Cu2O containing 10^18 Na atoms/cm³, grown at 450 °C and anion richness 0.4 (0 = anion-poor, 1 = anion-rich); our DFT code (r2SCAN) (remark: an upper limit); log₁₀ of the concentration of compensating charges in cm⁻³ 12
CsCu2Br3 in Cmcm; r2SCAN+rVV10; atomic volume 28 A^3/atom [experimental value: volume = 29.52 Å³/atom (diffraction)]
Sr2Rh3Ge in R-3m; DFT (r2SCAN); atomic volume 19 A^3/atom
Mn18Al24Pb5 in P4/mmm; DFT (r2SCAN) (remark: the magnetic order is undecided); largest atomic magnetic moment 3.09 μ_B; magnetization 0.00 T; magnitude of the spin polarization at the Fermi level 0.0 %; energy gain of the FM state over the most stable alternative spin configuration -20 meV per magnetic atom
Rh3SbTe3 in Cm; DFT (r2SCAN); atomic volume 22 A^3/atom
TlCu27I28 in P3; r2SCAN+rVV10; magnetization M 0.0 μB per atom
Y2Ir2Al in Immm, (001)-oriented surface; RPBE; RPBE activation energy for N2* dissociation 2.30 eV; ETS for N2 dissociation in RPBE 2.10 eV; adsorption energy of intact N2 (RPBE) -0.20 eV; RPBE dissociative adsorption energy of N2 (adjacent fragments) 1.42 eV
BaHo2PdO5 in P4/mbm; DFT (r2SCAN); density ρ 8.85 g/cm3; energy above the lowest-energy combination of other phases -4 meV/atom
LaPdBi in P63/mmc, (10-12)-oriented surface; r2SCAN+rVV10; surface energy σ 0.9 J/m²
Al2O3: α-Al2O3 with 1 Ga and 1 O added, and 1 Al removed, structure 2d5755; our DFT code (PBEsol); E − E_initial -0.20 eV
cubic AlN, doped with 10^16.7 cm⁻³ Mg, grown at 1400 °C with anion share 0.9 and 10^−2 bar of hydrogen, annealed at 800 °C; VASP (PBEsol with hybrid band edges) (remark: hydrogen from H2 or its compound with the anion, whichever gives it the lower chemical potential); acceptor level above the valence band maximum 0.444 eV
fluorite-type copper dialuminide in Fm-3m, (210)-oriented surface; DFT (r2SCAN); workfunction 4.3 eV
TiN/HfO2/SiO2 interface model with HfO2 and SiO2 thicknesses of 2.6 and 0.4 nm, 1 Y in its cap plane and 2 N in its oxygen plane; our DFT code (PBE); VGS(th) 0.142 V; log₁₀ of the gate dielectric leakage -5.01 A/cm²; effective work function (EWF) 4.34 eV; work of separation 6.85 J/m²
A-type europium(III) oxide in P-3m1; DFT (r2SCAN); magnetization M 2.4 μB per atom
RhIrB2 in P-6m2, (10-11)-oriented surface; DFT-PBE; surface energy σ 1.8 J/m²
NaVO2(OH)2 in Fdd2; DFT (r2SCAN); self-trapping energy of the electron polaron 1.33 eV; self-trapped electron level depth 3.57 eV; V-centered electron polaron level depth 3.57 eV
LaPdGe in P63/mmc, (11-23) surface; DFT (r2SCAN); surface energy σ 1.1 J/m²
InAsO4·H2O in P-1; hybrid DFT (HSE06); calculated smallest direct band-gap energy Eg,dir 4.45 eV
SrYAsS in R3m; DFT (r2SCAN); modulus of rigidity 43 GPa; modulus of elasticity 105 GPa
HF with trifluoroacetic acid, 150 °C, 15000 Pa; B3LYP-D3(BJ) saddle energies with OrbMol vibrations in Eyring rates (remark: the pressure is the additive's, beside 1,000 Pa of HF); additive-assisted fraction of nitride ER 1; log10 of the nitride etching rate in nm min⁻¹ -0.06; common logarithm of the selectivity for the nitride 7.85
LuYO2Cl2 in P4mm, (001)-oriented surface; DFT (r2SCAN); surface energy σ 0.2 J/m²
ZnO containing 10^18 Li atoms/cm³, grown at 700 °C and anion richness 0.8 (0 = anion-poor, 1 = anion-rich); VASP (PBEsol); acceptor level above the valence band maximum 0.234 eV
RhCu2Be2 in P4/mmm; DFT (r2SCAN); density ρ 7.88 g/cm3; energy above the lowest-energy combination of other phases 39 meV/atom; crystal binding energy relative to isolated atoms 4.49 eV/atom; density of states at the Fermi level 0.26 per eV per atom
gallium monochloride in C2/m; HSE06+D3; atomic volume 27 A^3/atom
BaInSiH in R3m; r2SCAN+rVV10; atomic volume 24 A^3/atom
NaPaO3 in R-3, (0001)-oriented surface; r2SCAN+rVV10; surface energy σ 0.4 J/m²
cubic strontium hafnate; DFT (r2SCAN); E_form -3.6 eV/atom [experimental value: SrHfO3 (Pnma): formation enthalpy = -1784 kJ/mol (298 K, Kubaschewski's thermochemical tables)]
Si knocked out of Si at +2% strain; DFT-PBEsol; relaxation volume of the defect pair -13.5 Å3
B11 ZrAg in P4/nmm, (001)-oriented surface; DFT-PBE; workfunction 4.2 eV
Li4Ni5O7 in P-3m1; DFT (r2SCAN); density ρ 5.28 g/cm3; crystal binding energy relative to isolated atoms 4.55 eV/atom
Hg4OF6 in P-43m; DFT (r2SCAN); density ρ 8.80 g/cm3; crystal binding energy relative to isolated atoms 2.16 eV/atom; density of states at the Fermi level 0.013 per eV per atom
BaY2PtO5 in P4/mbm; DFT (r2SCAN); modulus of rigidity 67 GPa; modulus of elasticity 175 GPa